DFT results

crystal, space group, case, method, remark, result, experiment
chalcopyrite ZnSiP2, -, -, r2SCAN, -, incompressibility 94 GPa, bulk modulus = 97.5 GPa (powder)
MoS2, -, "sheet, -1.6% biaxial strain in its plane", SevenNet-l3i5 (machine-learned potential), without LO-TO splitting, maximum zone-center phonon frequency (no LO-TO splitting) 475 cm⁻¹, -
Ga3V3N8, P-6, -, PET-OMAD-S (machine-learned potential), without LO-TO splitting, maximum zone-center phonon frequency (no LO-TO splitting) 917 cm⁻¹, -
Sn2GeSi, C2/m, "biaxial ε_∥ = +3%, (100) plane", PBE, -, maximum first-shell bond length around tin 2.921 Å; strain component in the direction normal to (100) -1.236 %, -
TiBiMn2O6, R3, -, WC, -, calculated band gap 0.00 eV, -
PtNiGeSi, Pm, -, PBEsol, doubtful: it includes the strain energy of another functional's geometry, E_form -0.49 eV/atom, -
ZrTi3O8, P-4m2, -1.5% uniaxial strain along [110], GFN1-xTB (tight binding), -, calculated band gap 1.60 eV, -
Sr2ZrTiO6, P4/mmm, -, r2SCAN, doubtful, conduction-band effective mass 0.74 m0, -